Calculated properties

At the r2SCAN+rVV10 level, β-trisilicon tetranitride (P6₃/m) (+0.5% biaxial strain in the (0001) plane) shows a V/N of 10.4 A^3/atom. In experiments on unstrained Si3N4 (P63/m), the volume is 10.39 Å³/atom (200 K, diffraction). At the DFT-HSE06 level, CoFe₂Mn₃ (P2/m) (remark: not the ground state; doubtful) shows a V/N of 9.9 A^3/atom. At the PET-OMat-S+D3(BJ) (machine-learned potential) level, AsO₆SbSc₂ (R3m) shows a V/N of 14.7 A^3/atom. According to DFT-PBEsol, monoclinic zirconium(IV) molybdate (C2/c) (-1% uniaxial strain along [100]) has a V/N of 12.9 A^3/atom. As measured, unstrained ZrMo2O8 (C2/c) has a volume of 13.00 Å³/atom (diffraction). According to DFT-r2SCAN, FH₃Sr₂ (Pn3̄m) has a V/N of 16.5 A^3/atom. At the PBEsol+D3(BJ) level, Al₂AsIn₃Sb₄ (R3m) shows a V/N of 30.1 A^3/atom. At the MS-PBEl level, Heusler Cu₂InSc shows a V/N of 16.2 A^3/atom. As measured, it has a volume of 16.09 Å³/atom (diffraction). According to DFT-PBEsol, Br₂LiRb (P4/nmm) has a V/N of 30.0 A^3/atom. Measurements on Br2LiRb (Cmcm) find a volume of 31.56 Å³/atom (diffraction). According to DFT-PBEsol, Hg₅S₂Se₂Te (R3m) has a V/N of 28.5 A^3/atom. At the DFT-PBEsol level, InNbSn (Cmcm) shows a V/N of 20.3 A^3/atom. According to DFT-PBEsol, AlNaPo₂ (I4/mcm) has a V/N of 30.2 A^3/atom. According to r2SCAN+D4, strontium dioxide (Cmcm) (-2% uniaxial strain along [100]) has a V/N of 17.1 A^3/atom. When unstrained SrO2 (I4/mmm) is measured, the volume is 13.76 Å³/atom (diffraction). According to DFT (LDA), GeSb₂Sc₂Te₇ (P3̄m1) has a V/N of 28.6 A^3/atom. At the DFT-r2SCAN level, MgZn4Te5 (I-4) shows a V/N of 29.6 A^3/atom. At the DFT (LDA) level, Zr2SSeTe2 (P3m1) (at 1.5 GPa) shows a V/N of 24.1 A^3/atom. According to DFT-HSE06, NbAl (C2/m) has a V/N of 16.6 A^3/atom.